First-principles data

DFT (PBEsol) gives NaLiTa₂O₄ (space group P-3m1, no. 164) a volume per atom of 10 Å³ per atom. DFT (PBE) predicts that Co₂CS (space group Pmn2₁, no. 31) has a DOS within ~0.2 eV of EF of 0.762 states/eV per atom. PET-OMat-S+D3(BJ) (machine-learned potential) gives HfO₂ (space group Pca2₁, no. 29) an energy relative to the fluorite phase of -52.22 meV atom⁻¹. DFT (PBE) gives WTiV₂O₈ (space group P2/m, no. 10) a total magnetic moment per atom of 0.3 μ_B/atom. PET-OMat-S (machine-learned potential) gives MnSnO3 (space group R3c) (-3% biaxial strain in the (0001) plane) an E_strain of 20.64 meV atom⁻¹ and a mean in-plane stress σ∥ (positive = tensile) of -8.982 GPa. PET-OMat-S (machine-learned potential) gives Co₅AuSn₂ (space group Amm2, no. 38) a softest optical mode frequency at q = 0 (negative if unstable) of 50.96 cm-1. DFT (PBEsol) predicts that TlYS₂ (space group R-3m, no. 166) (in the TlBiS₂ lattice) has a calculated VBM–CBM gap of 1.4 eV. SevenNet-0 (machine-learned potential) predicts that GaBNSb (space group P3m1) has a volume per atom of 16 Å³ per atom. PET-MAD-S 1.6 (machine-learned potential) gives Ge₂BiSb₃Te₈ (space group C222, no. 21) a softest optical mode frequency at q = 0 (negative if unstable) of -120.7 cm-1. DFT (r2SCAN) gives B2 AlRu a volume per atom of 13 Å³ per atom. When it is measured, the volume is 13.39 Å³/atom (diffraction). LAK predicts that face-centered cubic Rh (at p = 6 GPa) has a DOS within ~0.2 eV of EF of 1.310 states/eV per atom and a mean Fermi speed of 6.098 10⁵ m/s. PBE0 gives InGaN2 (space group P3m1) (-3% biaxial strain in the (11-20) plane) a calculated VBM–CBM gap of 2.0 eV. In the lab, In0.5Ga0.5N (alloy, wurtzite, P63mc) shows a band gap of 1.75 eV (film, 295 K, optical absorption). DFT (PBEsol) gives InGa₅As₆ (space group P3m1, no. 156) (-3% uniaxial strain parallel to [0001]) an E_strain of 8.654 meV atom⁻¹ and a uniaxial stress (tension positive) of -4.056 GPa. PET-OMAD-S (machine-learned potential) predicts that ordered GeS₁.₇₅Se₀.₂₅ (space group R3m, no. 160) has a formation energy per atom of -0.3 eV atom⁻¹. DFT (PBEsol) gives AgIn₂Sn₂ (space group Fmm2, no. 42) a formation energy per atom of 0.0 eV atom⁻¹. DFT (PBE) gives TaVN₂ (space group P-6, no. 174) ((0001) biaxial strain, ε∥ = +2%, ε⊥ = 0) an average nearest-neighbor distance of 2.023 Å, a minimum first-shell coordination distance d_min of V of 1.953 Å and a largest V–ligand distance in the first coordination shell of 2.147 Å. DFT (LDA) gives Ge₂SbScTe₅ (space group P3m1, no. 156) (+3.6% (0001) biaxial strain) a volume per atom of 29 Å³ per atom. DFT (r2SCAN) predicts that V₃TaNb₂C₆ (space group P-6, no. 174) has a DOS within ~0.4 eV of EF of 0.464 states/eV per atom. DFT (PBEsol) gives TiSnSi2O8 (space group P-4m2) a mass density of 2.246 g cm⁻³, an average nearest-neighbor distance of 1.664 Å, a lattice constant a of 5.670 Å and a unit-cell parameter c of 8.067 Å. DFT (PBEsol) predicts that ordered ZnS₀.₇₅Se₀.₂₅ (space group P3m1, no. 156) (+0.5% (11-20) biaxial strain) has a calculated smallest direct gap of 1.486 eV. DFT (PBEsol) gives In₂GaAlSb₄ (space group Pm, no. 6) ((100) biaxial strain, ε∥ = +1.6%, ε⊥ = 0) an average nearest-neighbor distance of 2.721 Å, a minimum first-shell coordination distance d_min of Sb of 2.674 Å and a largest Sb–ligand distance in the first coordination shell of 2.856 Å. PBE+D3(BJ) predicts that MoVSSe₃ (space group P3m1, no. 156) (-2% (0001) biaxial strain) has a total magnetic moment per atom of 0.1 μ_B/atom. DFT (PBEsol) predicts that SrMgO2 (space group Pnma) has a mass density of 4.552 g cm⁻³, an average nearest-neighbor distance of 2.160 Å, a lattice constant a of 5.690 Å, a unit-cell parameter b of 3.404 Å, a unit-cell parameter c of 10.84 Å and an average Mg-site bond length (4 nearest neighbors) of 2.072 Å. PBE+U predicts that TiMn₄Fe₃O₁₂ (space group Im-3, no. 204) has a lattice constant a of 7.435 Å. HSE06@PBE predicts that Sn₃S₄Se₂ (space group P3m1, no. 156) (+1.2% (0001) biaxial strain) has a calculated VBM–CBM gap of 1.5 eV. rVV10 predicts that orthorhombic GeS (space group Pnma) has a bulk modulus K of 30 GPa. Measurements on it find a bulk modulus of 40.7 GPa (alpha-SnS type). DFT (r2SCAN) predicts that NbTiSi₄ (space group C2/m, no. 12) (+0.75% (001) biaxial strain) has a lattice constant a of 13.91 Å, a unit-cell parameter b of 3.556 Å, a unit-cell parameter c of 7.141 Å, a mass density of 4.761 g cm⁻³, an average nearest-neighbor distance of 2.495 Å and a minimum first-shell coordination distance d_min of Si of 2.353 Å. DFT (PBEsol) predicts that Ca₂GeO₄ (space group P2₁/c, no. 14) has a formation energy per atom of -2.6 eV atom⁻¹. GW (G₀W₀@PBE) predicts that ZrSnS3Se (space group P3m1) (+1.5% biaxial strain in the (0001) plane) has a calculated smallest direct gap of 1.945 eV. RPBE predicts that GaP (space group F-43m, no. 216) (in the InP lattice) has a bulk modulus K of 17 GPa. Measurements on unstrained GaP (cubic, F-43m) find a bulk modulus of 89 GPa. DFT (r2SCAN) gives Ti5TaAl2C4 (space group P3m1) (-1.2% biaxial strain in the (0001) plane) an εzz (z normal to the (0001) plane) of 0.684 %. DFT (r2SCAN) predicts that C15 ScAl₂ (+0.75% uniaxial strain parallel to [111]) has a calculated VBM–CBM gap of 0.0 eV. Measurements on unstrained ScAl2 (C15 (Cu2Mg type), Fd-3m) find a band gap of 0 eV (a metal, no gap).